First-principles data

According to PET-OMat-S (machine-learned potential), NdMnGe in P4/nmm (remark: not the ground state) has a volume of 20.7 Å³ per atom.
At the DFT-r2SCAN level, Ni2RuFeV2Hf2 in Pmm2 (1:1 superlattice) shows a volume of 14.0 Å³ per atom.
According to DFT-r2SCAN, ordered Ti0.5Zr0.5TaGe in I4mm has a volume of 17.9 Å³ per atom.
According to DFT (LDA), AgAl in P-6m2 (3:3 superlattice) has a volume of 16.0 Å³ per atom. In the lab, AgAl (R-3m) shows a volume of 17.18 Å³/atom (diffraction).